First-principles data

DFT-PBEsol gives a neutral Ir vacancy in Ti2IrCo2PtAl2 [P-4m2] (32-atom cell) a mean outward shift of the defect site's first shell of neighbours of -0.106 Å and a largest shift of a host atom of 0.156 Å. DFT (r2SCAN) predicts that a neutral Zn interstitial ($\mathrm{Zn_{i}}$) in strontium zinc oxide SrZnO$_2$ [P3$_1$21, No. 152] (36-atom host supercell) has a largest shift of a host atom of 0.775 Å. hybrid DFT (HSE06) predicts that the (001) surface of NbMo2 [I4/mmm] (9.5 Å film) has a theoretical band gap of 0.00 eV. DFT-PBEsol gives Hf3Si2 [P4/mbm] a density of states within about 0.2 eV of the Fermi level of 0.689 states/eV per atom. PBEsol+D3 gives ordered Mg$_{0.5}$Zn$_{0.5}$S(11$\bar{2}$0) surface [P3m1, No. 156] (t$_{film}$ = 3.9 Å) an electron affinity of 3.20 eV. AM05 predicts that intermetallic Rh$_{14}$CuAl [P4/mmm, No. 123] has a density of states within about 0.4 eV of the Fermi level of 1.321 states/eV per atom. r2SCAN+D3(BJ) predicts that intermetallic Ru$_3$RhAl$_4$(100) surface [I4/mmm, No. 139] (t$_{film}$ = 10.5 Å) has a work function of 4.79 eV. DFT-PBEsol predicts that UNCl [P4/nmm, No. 129] has a lattice constant a of 3.815 Å and a lattice constant c of 6.969 Å. Experiment gives UNCl (P4/nmm) a = 3.979, c = 6.811 Å. DFT (r2SCAN) predicts that S substituting for N in TaN [I41md] (1 in 18) has a substitution energy of 3.09 eV. N12 predicts that the (11$\bar{2}$0) surface plane of yttrium scandium aluminum oxide Y$_2$ScAlO$_6$ [R$\bar{3}$, No. 148] (t$_{film}$ = 5.5 Å) (remark: doubtful: it includes the strain energy of another functional's geometry) has a surface energy of 1.05 J/m². DFT (r2SCAN) predicts that Al substituting for Si ($\mathrm{Al_{Si}}$) (site 4 of 5) in ordered Ge$_{0.125}$Si$_{0.875}$ [Pmma, No. 51] (sublattice concentration 1/28) (remark: doubtful) has a substitution energy of 0.86 eV. DFT-PBEsol predicts that Ag8PdZnAl2 [Cm] (close pair) has a density of states within about 0.4 eV of the Fermi level of 0.308 states/eV per atom. MACE-MPA-0 (machine-learned potential) predicts that intermetallic MgHfSn$_2$ [R$\bar{3}$m, No. 166] has a volume of 23.2 Å³ per atom. hybrid DFT (HSE06) gives intermetallic ZrPtPd$_2$(001) surface [Cmcm, No. 63] (t$_{film}$ = 4.6 Å) a density of states within about 0.2 eV of the Fermi level of 0.315 states/eV per atom. DFT-PBEsol predicts that Mn substituting for Ni ($\mathrm{Mn_{Ni}}$) (site 2 of 3) in intermetallic Hf$_2$PdNi$_3$Al$_2$ [P$\bar{4}$m2, No. 115] (sublattice concentration 1/12) has a substitution energy of 0.73 eV. DFT (r2SCAN) gives intermetallic Rh$_4$Co(001) surface [C2/m, No. 12] (t$_{film}$ = 16.8 Å) a work function of 4.84 eV. hybrid DFT (HSE06) gives ScCoBN(100) surface [P4/nmm, No. 129] (t$_{film}$ = 6.6 Å) a theoretical band gap of 0.00 eV. evGW0@r2SCAN predicts that As substituting for P ($\mathrm{As_{P}}$) (next to 4 Ga) in ordered In$_{0.125}$Ga$_{0.875}$P [I$\bar{4}$m2, No. 119] (sublattice concentration 1/16) has a theoretical widest gap near the Fermi level of 1.885 eV and a theoretical gap between filled and empty levels of 1.885 eV. DFT-PBEsol predicts that Ta substituting for Sn ($\mathrm{Ta_{Sn}}$) in pyrite-type SnO$_2$ [Pa$\bar{3}$, No. 205] (sublattice concentration 1/8) has a substitution energy of -2.92 eV. WC gives HfCo2B2 [I4/mmm] a density of states within about 0.4 eV of the Fermi level of 0.451 states/eV per atom. SG4 predicts that the zirconium iridium phosphide Zr$_2$IrP [P2$_1$/m, No. 11] (remark: doubtful: it includes the strain energy of another functional's geometry) has an energy of formation of -1.13 eV per atom. DFT (LDA) predicts that a neutral Sb vacancy defect ($\mathrm{Vac_{Sb}}$) (site 2 of 6) in InGa$_6$AsSb$_6$ [P1, No. 1] (42-atom host supercell, chemical potentials taken from the elemental phases) (remark: doubtful: it includes the strain energy of another functional's geometry) has a defect formation energy of 2.48 eV. PET-MAD-S 1.6+D3(BJ) (machine-learned potential) predicts that a neutral Pb vacancy defect ($\mathrm{Vac_{Pb}}$) (site 2 of 2) in lead zirconium titanium oxide Pb$_3$Zr$_2$TiO$_9$ [Amm2, No. 38] (30-atom host supercell, chemical potentials taken from the elemental phases) has a defect formation energy of 4.87 eV. DFT-PBEsol predicts that LiC$_2$HO$_2$(010) surface [P$\bar{1}$, No. 2] (t$_{film}$ = 4.7 Å) has a theoretical smallest direct gap of 2.913 eV.